First-principles data

crystal, symmetry, case, functional, remark, result, measured
GaSe, -, "sheet, strained +0.8% along both in-plane axes", DFT (PBE), without LO-TO splitting, ω_max(Γ) 274 cm-1, -
Ga2InP3, "Imm2, No. 44", under 8 GPa, DFT (PBEsol), without LO-TO splitting, ω_max(Γ) 419 cm-1, -
trigonal Se, -, -, PET-MAD-S 1.6+D3(BJ) (machine-learned potential), doubtful: it relaxed to a cell whose proportions differ from the given one's by over 8%, mean atomic volume 27.6 A^3/atom, volume 27.10 Å³/atom (diffraction)
O6SbSr2V, "Pm, No. 6", -, vdW-DF-C09, -, computed energy band gap 0.00 eV, -